DFT results

In the lab, LiCl (cF8, Fm-3m) at ambient pressure shows a = 5.13 Å. In the lab, LiCl (cubic, Fm-3m) at ambient pressure shows a density of 2.07 g/cm³ (298 K). With DFT (PBEsol), we obtain for B1 LiCl (at 2 GPa) a lattice constant a of 4.991 Å, a density of 2.264 g/cm³, a mean distance to the nearest neighbour of 2.496 Å, a shortest distance from Li to its first shell of neighbours of 2.496 Å, a longest distance from Li to its first shell of neighbours of 2.496 Å and a change in volume of -4.753 %.
Measurements on Hf2Cu (I4/mmm) find a = 3.164, c = 11.153 Å (C11b). Calculations on MoSi2-type Hf$_{2}$Cu (I4/mmm) with DFT (PBEsol) yield a lattice constant a of 3.140 Å, a lattice constant c of 11.00 Å, a density of 12.88 g/cm³ and a mean distance to the nearest neighbour of 2.804 Å.
In the lab, ZrRu (Pm-3m) at ambient pressure shows a = 3.25 Å (diffraction). Calculations on B2 ZrRu (at 2 GPa) with DFT (PBEsol) yield a lattice constant a of 3.221 Å, a density of 9.554 g/cm³, a mean distance to the nearest neighbour of 2.790 Å, a shortest distance from Zr to its first shell of neighbours of 2.790 Å, a longest distance from Zr to its first shell of neighbours of 2.790 Å and a change in volume of -0.981 %.
Calculations on tetragonal ordered Mg$_{0.75}$Zn$_{0.25}$O (P4/mmm) (-1.6% biaxial strain in the (001) plane) with DFT (PBEsol) yield a lattice constant a of 2.944 Å, a lattice constant c of 8.559 Å, a density of 4.527 g/cm³, a mean distance to the nearest neighbour of 2.082 Å, a shortest distance from O to its first shell of neighbours of 2.082 Å and a longest distance from O to its first shell of neighbours of 2.164 Å.
When NbIr3 (Pm-3m) is measured, a = 3.893 Å (diffraction) and the density is 18.8 g/cm³ (L12). Calculations on cubic NbIr$_{3}$ (Pm$\bar{3}$m) with DFT (PBEsol) yield a lattice constant a of 3.882 Å, a density of 19.00 g/cm³, a mean distance to the nearest neighbour of 2.745 Å and a mean distance from Nb to its 12 nearest neighbours of 2.745 Å.
When Ba2SnO4 (I4/mmm) is measured, a = 4.13, c = 13.27 Å (diffraction). When Ba2SnO4 (I4/mmm) is measured, the density is 6.4 g/cm³ (nanostructure, experimental, nanocrystalline powder, hydrostatic in toluene). Calculations on K2NiF4-type Ba$_{2}$SnO$_{4}$ with DFT (PBEsol) yield a lattice constant a of 4.153 Å, a lattice constant c of 13.16 Å, a density of 6.691 g/cm³ and a mean distance to the nearest neighbour of 2.221 Å.
Experiment gives GaAs (F-43m) a = 5.654 Å (zinc blende, 300 K) and a density of 5.32 g/cm³ (zincblende, 300 K). With DFT (PBEsol), we obtain for zinc-blende GaAs (F-43m) a lattice constant a of 5.664 Å, a density of 5.287 g/cm³, a mean distance to the nearest neighbour of 2.453 Å and a mean distance from As to its 4 nearest neighbours of 2.453 Å.
In the lab, Cs2TeI6 (Fm-3m) at ambient pressure shows a = 11.589 Å (10 K, time-of-flight neutron powder diffraction). In the lab, Cs2TeI6 (K2PtCl6 type, Fm-3m) at ambient pressure shows a density of 4.83 g/cm³ (calculated from X-ray cell, X-ray powder diffraction). With r2SCAN meta-GGA, we obtain for Cs2TeI6 (Fm-3m) (at 2 GPa) a lattice constant a of 11.42 Å, a density of 5.156 g/cm³, a mean distance to the nearest neighbour of 3.167 Å, a shortest distance from Te to its first shell of neighbours of 2.919 Å, a longest distance from Te to its first shell of neighbours of 2.919 Å and a change in volume of -11.63 %.
In experiments on unstrained PtCoO2 (delafossite, R-3m), a = 2.82, c = 17.8 Å. Calculations on PtCoO$_{2}$ delafossite (+1.5% biaxial strain in the (0001) plane) with DFT (PBEsol) yield a lattice constant a of 2.853 Å, a lattice constant c of 17.56 Å, a density of 11.51 g/cm³, a mean distance to the nearest neighbour of 1.919 Å, a shortest distance from Pt to its first shell of neighbours of 1.982 Å and a longest distance from Pt to its first shell of neighbours of 1.982 Å.
Experimentally, TiCu (amorphous) at ambient pressure has a density of 6.25 g/cm³. Experimentally, TiCu (γ, B11, P4/nmm) at ambient pressure has a = 3.107, c = 5.919 Å. With DFT (PBEsol), we obtain for B11 TiCu (at 1.5 GPa) a lattice constant a of 3.067 Å, a lattice constant c of 5.817 Å, a density of 6.760 g/cm³, a mean distance to the nearest neighbour of 2.556 Å, a shortest distance from Ti to its first shell of neighbours of 2.596 Å and a longest distance from Ti to its first shell of neighbours of 3.115 Å.
With DFT (PBEsol), we obtain for tetragonal ordered Si$_{0.5}$Ge$_{0.25}$Sn$_{0.25}$ (P$\bar{4}$m2) (+1% biaxial strain in the (001) plane) a lattice constant a of 4.115 Å, a lattice constant c of 5.741 Å, a density of 4.226 g/cm³, a mean distance to the nearest neighbour of 2.480 Å, a shortest distance from Ge to its first shell of neighbours of 2.449 Å and a longest distance from Ge to its first shell of neighbours of 2.449 Å.
Calculations on zinc-blende SiGe (F-43m) with DFT (PBEsol) yield a lattice constant a of 5.540 Å, a density of 3.934 g/cm³, a mean distance to the nearest neighbour of 2.399 Å and a mean distance from Ge to its 4 nearest neighbours of 2.399 Å.
Experimentally, unstrained MgAl2C2 (P-3m1) has a = 3.377, c = 5.807 Å (single crystal, single-crystal X-ray diffraction). With DFT (PBEsol), we obtain for T2-MgAl$_{2}$C$_{2}$ (P$\bar{3}$m1) (-0.8% biaxial strain in the (11-20) plane) a lattice constant a of 3.357 Å, a lattice constant c of 5.726 Å, a density of 3.022 g/cm³, a mean distance to the nearest neighbour of 2.090 Å, a shortest distance from C to its first shell of neighbours of 1.996 Å and a longest distance from C to its first shell of neighbours of 2.187 Å.
When YS (Fm-3m) is measured, a = 5.466 Å (NaCl type) and the density is 4.95 g/cm³ (cubic, theoretical density). Calculations on rock-salt YS (Fm$\bar{3}$m) with DFT (PBEsol) yield a lattice constant a of 5.458 Å, a density of 4.942 g/cm³, a mean distance to the nearest neighbour of 2.729 Å and a mean distance from Y to its 6 nearest neighbours of 2.729 Å.
With DFT (PBEsol), we obtain for rhombohedral ordered Sc$_{0.5}$In$_{0.5}$N (R3m) (+1.6% biaxial strain in the (0001) plane) a lattice constant a of 3.543 Å, a lattice constant c of 16.66 Å, a density of 5.165 g/cm³, a mean distance to the nearest neighbour of 2.111 Å, a shortest distance from N to its first shell of neighbours of 2.073 Å and a longest distance from N to its first shell of neighbours of 2.174 Å.
Experimentally, BaCd2P2 (P-3m1) has a = 4.402 Å (powder, Guinier X-ray diffraction). Calculations on BaCd2P2 (P-3m1) with DFT (PBEsol) yield a lattice constant a of 4.374 Å, a lattice constant c of 7.469 Å, a density of 5.690 g/cm³ and a mean distance to the nearest neighbour of 2.755 Å.
Calculations on ScAlN2 (P3m1) (+1.6% biaxial strain in the (0001) plane) with DFT (PBEsol) yield a lattice constant a of 3.379 Å, a lattice constant c of 4.955 Å, a density of 3.387 g/cm³, a mean distance to the nearest neighbour of 1.946 Å, a shortest distance from N to its first shell of neighbours of 1.887 Å and a longest distance from N to its first shell of neighbours of 2.150 Å.
Experiment gives K3OI (Pm-3m) a = 5.283 Å (diffraction structure determination). With DFT (PBEsol), we obtain for K3OI (Pm-3m) a lattice constant a of 5.268 Å, a density of 2.955 g/cm³ and a mean distance to the nearest neighbour of 2.852 Å.
Calculations on rhombohedral InAlNSb (R3m) with r2SCAN meta-GGA yield a lattice constant a of 3.911 Å, a lattice constant c of 19.56 Å, a density of 5.337 g/cm³ and a mean distance to the nearest neighbour of 2.156 Å.
Experiment gives Ca (Fm-3m) a = 5.57 Å (fcc, 298 K) and a density of 1.55 g/cm³ (fc cubic, 293 K). With DFT (PBEsol), we obtain for fcc Ca a lattice constant a of 5.455 Å, a density of 1.639 g/cm³ and a mean distance to the nearest neighbour of 3.858 Å.
Calculations on rhombohedral GeC (R$\bar{3}$m) (+1.2% biaxial strain in the (0001) plane) with DFT (PBEsol) yield a lattice constant a of 3.259 Å, a lattice constant c of 16.34 Å, a density of 5.610 g/cm³, a mean distance to the nearest neighbour of 1.788 Å, a shortest distance from Ge to its first shell of neighbours of 2.014 Å and a longest distance from Ge to its first shell of neighbours of 2.014 Å.
As measured, SnO2 (rutile, P42/mnm) at ambient pressure has a = 4.737, c = 3.186 Å (low temperature). As measured, SnO2 (tetragonal, P42/mnm) at ambient pressure has a density of 7 g/cm³. Calculations on cassiterite (SnO$_{2}$) (at 8 GPa) with DFT (PBEsol) yield a lattice constant a of 4.699 Å, a lattice constant c of 3.199 Å, a density of 7.084 g/cm³, a mean distance to the nearest neighbour of 2.033 Å, a shortest distance from O to its first shell of neighbours of 2.033 Å and a longest distance from O to its first shell of neighbours of 2.055 Å.
As measured, TiNiGe (NiTiSi type, Pnma) at ambient pressure has a density of 7.11 g/cm³ (293 K, X-ray density, X-ray diffraction). Calculations on half-Heusler TiNiGe (F-43m) (at 12 GPa) with DFT (PBEsol) yield a lattice constant a of 5.472 Å, a density of 7.263 g/cm³, a mean distance to the nearest neighbour of 2.370 Å, a shortest distance from Ge to its first shell of neighbours of 2.370 Å, a longest distance from Ge to its first shell of neighbours of 2.370 Å and a change in volume of -6.275 %.
Experimentally, K3AuO (Pm-3m) has a = 5.24 Å (X-ray diffraction). Calculations on antiperovskite K$_{3}$AuO with DFT (PBEsol) yield a lattice constant a of 5.205 Å, a density of 3.889 g/cm³ and a mean distance to the nearest neighbour of 2.818 Å.
With DFT (PBEsol), we obtain for trigonal AlBPSb (P3m1) a lattice constant a of 3.749 Å, a lattice constant c of 6.334 Å, a density of 4.105 g/cm³, a mean distance to the nearest neighbour of 2.154 Å, a shortest distance from B to its first shell of neighbours of 1.988 Å and a longest distance from B to its first shell of neighbours of 1.988 Å.
With DFT (PBEsol), we obtain for tetragonal GaBP$_{2}$ (P$\bar{4}$m2) (+1% biaxial strain in the (001) plane) a lattice constant a of 3.507 Å, a lattice constant c of 5.102 Å, a density of 3.770 g/cm³, a mean distance to the nearest neighbour of 2.114 Å, a shortest distance from B to its first shell of neighbours of 2.053 Å and a longest distance from B to its first shell of neighbours of 2.053 Å.
When unstrained CoAl (CsCl type, Pm-3m) is measured, a = 2.86 Å. When unstrained CoAl (B2, Pm-3m) is measured, the density is 6.14 g/cm³ (from lattice parameters). With DFT (PBEsol), we obtain for B2 CoAl (Pm-3m) (+0.75% biaxial strain in the (111) plane) a lattice constant a of 2.834 Å, a density of 6.270 g/cm³, a mean distance to the nearest neighbour of 2.437 Å, a shortest distance from Co to its first shell of neighbours of 2.437 Å, a longest distance from Co to its first shell of neighbours of 2.460 Å and a strain normal to the (111) plane of -0.328 %.
As measured, Cu (Fm-3m) has a = 3.6 Å (fcc, 298 K) and a density of 8960 kg/m³ (at STP). With DFT (PBEsol), we obtain for fcc Cu a lattice constant a of 3.567 Å, a density of 9.299 g/cm³, a mean distance to the nearest neighbour of 2.522 Å and a mean distance from Cu to its 12 nearest neighbours of 2.522 Å.
In experiments on unstrained ReO3 (Pm-3m), the density is 7.4 g/cm³. In experiments on unstrained ReO3 (simple cubic, Pm-3m), a = 3.734 Å. With DFT (PBEsol), we obtain for cubic ReO$_{3}$ (-1% biaxial strain in the (111) plane) a lattice constant a of 3.737 Å, a density of 7.454 g/cm³, a mean distance to the nearest neighbour of 1.869 Å, a shortest distance from Re to its first shell of neighbours of 1.869 Å, a longest distance from Re to its first shell of neighbours of 1.869 Å and a strain normal to the (111) plane of 1.211 %.
In experiments on RuAl (Pm-3m), a = 2.992 Å (quoted from Fleischer et al.) and the density is 7.87 g/cm³ (CsCl type (B2), theoretical density). Calculations on CsCl-type RuAl with DFT (PBEsol) yield a lattice constant a of 2.976 Å, a density of 8.069 g/cm³ and a mean distance to the nearest neighbour of 2.577 Å.
In experiments on unstrained MoP (P-6m2), the density is 7.271 g/cm³ (X-ray). In experiments on unstrained MoP (hP2, P-6m2), a = 3.23 Å. Calculations on WC-type MoP (+0.8% uniaxial strain along [0001]) with DFT (PBEsol) yield a lattice constant a of 3.198 Å, a lattice constant c of 3.198 Å, a density of 7.439 g/cm³, a mean distance to the nearest neighbour of 2.443 Å, a shortest distance from P to its first shell of neighbours of 2.443 Å and a longest distance from P to its first shell of neighbours of 2.443 Å.
Calculations on HgZnSeTe (R3m) with DFT (PBEsol) yield a lattice constant a of 4.291 Å, a lattice constant c of 21.34 Å, a density of 6.920 g/cm³ and a mean distance to the nearest neighbour of 2.593 Å.